DFT results

compound; space group; system; theory; remark; result; lab value
alpha-cristobalite O2Si; P41212; ε_biax = +1% in the (100) plane; PW91; -; volume 13.8 Å³ per atom; unstrained O2Si (P41212): volume 14.27 Å³/atom (296 K, diffraction)
Bi2Na3; C2/c; +1.2% strain applied along the [100] axis; r2SCAN; doubtful; density of states within about 0.2 eV of the Fermi level 0.284 states/eV per atom; -
TiTaRuAl; P4mm; -; PBEsol; -; "density of states within about 0.2 eV of the Fermi level 1.139 states/eV per atom; mean Fermi velocity 2.434 10⁵ m/s"; -
LiMnC2O6; R32; -; PET-OMat-S (machine-learned potential); -; lowest optical phonon at the zone centre (negative if imaginary) -224.1 cm⁻¹; -
fluorite-type CoSi2; Fm-3m; -; r2SCAN; -; lowest optical phonon at the zone centre (negative if imaginary) 339.7 cm⁻¹; -
Al2CoMo; P4/mmm; -; LDA; -; lowest optical phonon at the zone centre (negative if imaginary) 135.2 cm⁻¹; -
CrFeCuIn; P4mm; -; PBEsol; not the ground state; "lattice constant a 3.115 Å; lattice constant c 5.791 Å; density 8.457 g/cm³; mean distance to the nearest neighbour 2.558 Å; shortest distance from Cu to its first shell of neighbours 2.519 Å; longest distance from Cu to its first shell of neighbours 3.115 Å"; -
O8TiV2W; Cmmm; -; PET-OMat-S (machine-learned potential); -; lowest optical phonon at the zone centre (negative if imaginary) -34.92 cm⁻¹; -
Hf2VMoSi4; Pmmm; -; PBE; -; formation energy -0.25 eV per atom; -
YGaTe2H2; Pmm2; -; PBEsol; -; formation energy -0.42 eV per atom; -
FePtNi6; Fm-3m; -; EAM (force field); -; bulk modulus 195 GPa; -
C2HfSi; P3m1; -; PET-MAD-S 1.6 (machine-learned potential); -; bulk modulus 170 GPa; -
GeBiSbSe4; I-4m2; -; PET-MAD-S 1.6 (machine-learned potential); without LO-TO splitting; highest zone-center phonon 142 cm⁻¹; -
ScNi6C2Te2; Pm; -; PBEsol; -; volume 14.3 Å³ per atom; -
AgC2Sc; P4/nmm; at 6 GPa; LDA; -; computed band gap 0.00 eV; -
CCo3Hg; Pm-3m; -; revPBE; -; "density of states within about 0.2 eV of the Fermi level 1.131 states/eV per atom; spin polarisation near the Fermi level -48.21 %; largest spin moment on one atom 0.506 μB"; -